DFT results

Ti₂O₃F₂ (space group Pbam)
functional: r2SCAN+rVV10
cell volume per atom: 11.6 Å³ per atom

Cs₂ZnPdF₆ (space group Fm3̄m)
functional: r2SCAN+rVV10
cell volume per atom: 15.6 Å³ per atom

Ca₂Pt₂Ge (space group Immm)
functional: PBE
cell volume per atom: 21.5 Å³ per atom

LiNbN₂ (space group I4₁/amd)
functional: r2SCAN+rVV10
cell volume per atom: 10.0 Å³ per atom

CsRb₂P (space group Cmcm)
functional: r2SCAN+rVV10
cell volume per atom: 36.0 Å³ per atom

Mn(AsF6)F2 (space group C2/m)
functional: r2SCAN+U
cell volume per atom: 12.7 Å³ per atom

SrFeH₈ (space group P2₁/m)
functional: PBE
cell volume per atom: 8.3 Å³ per atom

Fe₂InCrS₆ (space group C2/c)
functional: r²SCAN
cell volume per atom: 19.8 Å³ per atom

Ba₃In₂O₆ (space group I4/mmm)
functional: HSE06
cell volume per atom: 17.3 Å³ per atom
experimental value: volume = 17.29 Å³/atom (diffraction)

lithium cyanide (space group P6₃mc)
functional: r²SCAN
cell volume per atom: 14.2 Å³ per atom
experimental value: LiCN (Pnma): volume = 17.69 Å³/atom (diffraction)

TlBa₂TaO₆ (space group I4/m)
functional: r²SCAN
cell volume per atom: 15.0 Å³ per atom

MnPd₂Cl₆ (space group P3̄1m)
functional: r2SCAN+U+rVV10
cell volume per atom: 22.1 Å³ per atom

europium orthosilicate (space group P3̄m1)
functional: r²SCAN
cell volume per atom: 14.6 Å³ per atom
experimental value: Eu2SiO4 (Pnma): volume = 14.10 Å³/atom (diffraction)

half-Heusler LiMgBi (space group F-43m)
functional: r²SCAN
cell volume per atom: 25.8 Å³ per atom

LaCuO₃ (space group Imma)
functional: r²SCAN
cell volume per atom: 11.5 Å³ per atom
experimental value: LaCuO3 (P4/mmm): volume = 11.59 Å³/atom (diffraction)

LiCaAl(OH)₆ (space group P1)
functional: r2SCAN+rVV10
cell volume per atom: 7.9 Å³ per atom

CsFe₃O₄ (space group I4₁/amd)
functional: r2SCAN+U
cell volume per atom: 21.7 Å³ per atom

Th3PaAl4 (space group Pm)
functional: r²SCAN
cell volume per atom: 26.1 Å³ per atom

AlMoO₄ (space group C2/m)
functional: r2SCAN+U
cell volume per atom: 11.6 Å³ per atom

UPt₂Sn₂ (space group P4/nmm)
functional: r²SCAN
cell volume per atom: 22.3 Å³ per atom

CuMnCl4 (space group C2/c)
functional: r²SCAN
cell volume per atom: 22.8 Å³ per atom

K4ZnAs2 (space group R-3m)
functional: HSE06
cell volume per atom: 37.1 Å³ per atom
experimental value: volume = 36.67 Å³/atom (293 K, diffraction)

Li₂BaTe₂ (space group P3̄m1)
functional: PBE
cell volume per atom: 31.6 Å³ per atom

W₃AsTe₅ (space group C2/m)
functional: r2SCAN+rVV10
cell volume per atom: 25.1 Å³ per atom

otavite (CdCO3) (space group R-3c)
functional: PBE0
cell volume per atom: 11.6 Å³ per atom
experimental value: volume = 11.39 Å³/atom (diffraction)

Y3Co2Si7 (space group Amm2)
functional: r²SCAN
cell volume per atom: 16.6 Å³ per atom

KYCu₂As₂ (space group P3̄m1)
functional: r²SCAN
cell volume per atom: 21.7 Å³ per atom

BaMo2O4 (space group C2/m)
functional: r2SCAN+U
cell volume per atom: 15.6 Å³ per atom

ZrOs₂IrBe₂ (space group Cmmm)
functional: r²SCAN
cell volume per atom: 13.9 Å³ per atom

Be2AsI (space group Pmmn)
functional: r2SCAN+rVV10
cell volume per atom: 21.5 Å³ per atom

alpha-molybdenum trichloride (space group C2/m)
functional: HSE06+D3
cell volume per atom: 22.9 Å³ per atom
experimental value: volume = 22.22 Å³/atom (diffraction)

TlCu(SO₄)(OH) (space group P2₁/m)
functional: r2SCAN+rVV10
cell volume per atom: 12.5 Å³ per atom
experimental value: volume = 12.96 Å³/atom (diffraction)